PBEsol predicts that In2GaAlN4 (I-4) has an average volume per atom of 13.0 Å3/atom.
MACE-MPA-0 (machine-learned potential) gives PdNiSb (F-43m) an average volume per atom of 17.7 Å3/atom.
PBEsol gives Sr4Mg4Si3Ge (Pm) an average volume per atom of 24.8 Å3/atom.
HSE03 predicts that γ-MoC (under biaxial strain of +2% in the (0001) plane) has an average volume per atom of 10.5 Å3/atom.
r²SCAN predicts that Ca2Mg3Ag (R-3m) has an average volume per atom of 26.0 Å3/atom.
r²SCAN predicts that Sc6AlSn (P4/mmm) has an average volume per atom of 22.3 Å3/atom.
PBEsol predicts that Li2CdI4 (P-42m) (under biaxial strain of -1.2% in the (001) plane) has an average volume per atom of 35.1 Å3/atom.
PBEsol gives Mg2Cd2SeTe3 (Fmm2) an average volume per atom of 32.0 Å3/atom.
PBEsol gives In3BP4 (Amm2) an average volume per atom of 21.5 Å3/atom.
r²SCAN gives ZrWMo2 (Fm-3m) an average volume per atom of 16.8 Å3/atom.
r2SCAN0 gives Mg2Si (Fm-3m) (+2% biaxial strain in the (111) plane) an average volume per atom of 21.6 Å3/atom. When unstrained Mg2Si (Fm-3m) is measured, the volume is 21.22 Å³/atom (diffraction).
r²SCAN gives InGeTe2 (R-3m) an average volume per atom of 28.3 Å3/atom.
r²SCAN predicts that Re5Ga (Cmmm) has an average volume per atom of 14.7 Å3/atom.
LDA predicts that CaLaRhNi (Amm2) has an average volume per atom of 20.8 Å3/atom.
HSE06 gives Nb3Mo (Fm-3m) an average volume per atom of 17.0 Å3/atom.
EAM (force field) predicts that Ta5Co (P2/m) has an average volume per atom of 16.9 Å3/atom.
r²SCAN predicts that TaSn (I4/mmm) has an average volume per atom of 22.4 Å3/atom.
LDA predicts that KGaSi (P63/mmc) has an average volume per atom of 25.5 Å3/atom.
PBEsol gives In3PAsSb (Imm2) an average volume per atom of 29.2 Å3/atom.
r²SCAN gives Ag3Bi (Pmmn) an average volume per atom of 20.6 Å3/atom.
r²SCAN gives Ti7Mo (P4/mmm) an average volume per atom of 16.8 Å3/atom.
PBEsol gives ScGa2N3 (Imm2) an average volume per atom of 12.3 Å3/atom.
PET-OMat-S+D3(BJ) (machine-learned potential) predicts that MgCdS2 (R3m) (+0.5% uniaxial strain along [0001]) has an average volume per atom of 23.7 Å3/atom.
EAM (force field) predicts that CoNi3Pd2 (P2/m) has an average volume per atom of 12.5 Å3/atom.
LDA gives Be5Zr (P6/mmm) an average volume per atom of 9.9 Å3/atom.
PET-OMat-S (machine-learned potential) predicts that Sc2TeSeH2 (P-6m2) has an average volume per atom of 15.4 Å3/atom.
BEEF-vdW gives Ga2PSb (R3m) (under uniaxial strain of -1.2% in the [0001] direction) an average volume per atom of 25.5 Å3/atom.
rVV10 predicts that HfTi4S4Se6 (P3m1) (under uniaxial strain of -3.6% in the [1-100] direction) has an average volume per atom of 21.5 Å3/atom.
PBEsol predicts that Ti3Co (Immm) has an average volume per atom of 14.4 Å3/atom.
PBEsol gives CaNi4S8 (R-3m) an average volume per atom of 19.2 Å3/atom.
PET-OMat-S (machine-learned potential) gives Au2ZnGeTe4 (I-4) an average volume per atom of 31.0 Å3/atom.
OFR2 predicts that HfZrCO (P4/mmm) has an average volume per atom of 12.1 Å3/atom.